DFT results

optB88-vdW run on cubic BAs (space group F-43m), -1.6% biaxial strain in the (111) plane finished: mean electron effective mass = 0.31 m_e
DFT (PBE) run on RbLuS2 (space group R-3m) finished: mean electron effective mass = 0.52 m_e
DFT (PBEsol) run on zinc blende AlAs, +2% equibiaxial strain in (111), other strain components zero finished: mean electron effective mass = 0.32 m_e; vs measured: unstrained AlAs (zinc blende, F-43m): electron mass = 0.71 m_e (density-of-states)
r2SCAN meta-GGA run on SnCdS2 (space group P-4m2) (remark: doubtful) finished: mean electron effective mass = 0.37 m_e
DFT (PBEsol) run on ZnSrPF (space group P4/nmm) finished: mean electron effective mass = 0.25 m_e
DFT (PBE) run on zircon-type CrCaO4 finished: mean electron effective mass = 1.40 m_e
DFT (PBEsol) run on NaTlO2 (space group R-3m), at 4.5 GPa finished: mean electron effective mass = 0.23 m_e
DFT (PBEsol) run on ordered Cd0.5Zn0.5Se (space group P-4m2) finished: mean electron effective mass = 0.07 m_e
RPBE+D3 run on cubic InP (space group F-43m) finished: mean electron effective mass = 0.05 m_e; vs measured: electron mass = 0.08 m_e (cubic)
DFT (PBE) run on Na4HCl3 (space group Pm-3m) finished: mean electron effective mass = 0.63 m_e
GLLB-SC run on GaBPSb (space group P3m1) finished: mean electron effective mass = 0.31 m_e
r2SCAN meta-GGA run on Ca4S3O (space group Pm-3m) finished: mean electron effective mass = 0.43 m_e
r2SCAN meta-GGA run on 3C-SiC (space group F-43m), -0.8% [110] uniaxial strain finished: mean electron effective mass = 0.29 m_e; vs measured: unstrained SiC (zincblende, F-43m): electron mass = 0.31 m_e
DFT (PBE) run on CdZnS2 (space group P-4m2), on the lattice of CdZnSe2 finished: mean electron effective mass = 0.12 m_e
mBJ run on Al3P2N (space group Cmc2_1) finished: mean electron effective mass = 0.40 m_e
MS2 run on ScAlN2 (space group P-4m2) finished: mean electron effective mass = 0.62 m_e
optB88-vdW run on fluorite CeO2, +1% [111] uniaxial strain finished: mean electron effective mass = 8.39 m_e
DFT (PBE) run on TiSiC2 (space group P-4m2), +2% biaxial strain parallel to (110) (remark: doubtful: the gap is so narrow that the bands may be inverted) finished: mean electron effective mass = 0.49 m_e
TPSS run on CuPt-ordered In0.5Al0.5P (space group R3m) finished: mean electron effective mass = 0.32 m_e
DFT (PBEsol) run on CoZrP (space group F-43m) (remark: doubtful) finished: mean electron effective mass = 2.57 m_e
DFT (PBE) run on sphalerite-type CdSe, -0.5% biaxial strain parallel to (001) finished: mean electron effective mass = 0.06 m_e; vs measured: CdSe (F-43m): electron mass = 0.119 m_e (film, doped, 10.5 nm, 4.2 K, cyclotron resonance)
vdW-DF-cx run on cristobalite-type BAsO4 (space group I-4), at 5 GPa finished: mean electron effective mass = 0.78 m_e
GLLB-SC run on MgCN2 (space group R-3m) finished: mean electron effective mass = 1.12 m_e
DFT (PBE) run on TiNiSi (space group F-43m) finished: mean electron effective mass = 0.89 m_e